Calculated properties

SCAN run on B2 MoW finished: atomic volume = 15.5 Å³ per atom
PET-MAD-S 1.6 (machine-learned potential) run on CuAu-ordered GaInSb2 finished: atomic volume = 31.9 Å³ per atom
LDA run on AlN in Fm-3m finished: atomic volume = 8.1 Å³ per atom; vs measured: AlN (P63mc): volume 10.43 Å³/atom (diffraction)
PBE+D3(BJ) run on BiSb3Se3Te3 in Cm finished: atomic volume = 29.4 Å³ per atom
PBEsol run on Mg2AsI in P3m1 finished: atomic volume = 26.4 Å³ per atom
PBE run on Ge3Pd2Pt4 in Amm2 finished: atomic volume = 15.8 Å³ per atom
MACE-MPA-0 (machine-learned potential) run on O6Sr2TiZr in P4/mmm finished: atomic volume = 13.5 Å³ per atom
PBE run on CsLiO4Te in I-4 finished: atomic volume = 21.4 Å³ per atom
r2SCAN run on CPbSiSn in Cm finished: atomic volume = 22.3 Å³ per atom
PET-OMAD-S (machine-learned potential) run on AuMgPt4 in Pm finished: atomic volume = 15.4 Å³ per atom
AM05 run on PtPd2Bi3 in R-3c finished: atomic volume = 22.5 Å³ per atom
r2SCAN run on As2Ga3InSb2 in Amm2 finished: atomic volume = 27.3 Å³ per atom
PET-OMat-S+D3(BJ) (machine-learned potential) run on Br2ClP3Zn6 in P31m finished: atomic volume = 23.0 Å³ per atom
PET-OMat-S (machine-learned potential) run on MnP-type PtGe in Pnma finished: atomic volume = 16.8 Å³ per atom; vs measured: volume 16.08 Å³/atom (diffraction)
MACE-MPA-0+D3(BJ) (machine-learned potential) run on Al2GaSb3 in P3m1 finished: atomic volume = 28.9 Å³ per atom
PBEsol run on Ta2GeTe in Imm2 finished: atomic volume = 19.0 Å³ per atom